crystal & symmetry & theory & volume per atom [Å^3/atom] & experiment \\
\hline
KAu3Sn3 & Pmmn & r2SCAN & 24 & volume = 23.64 Å³/atom (293 K, diffraction) \\
monoclinic KPdGe & C2/m & r2SCAN+rVV10 & 25 & - \\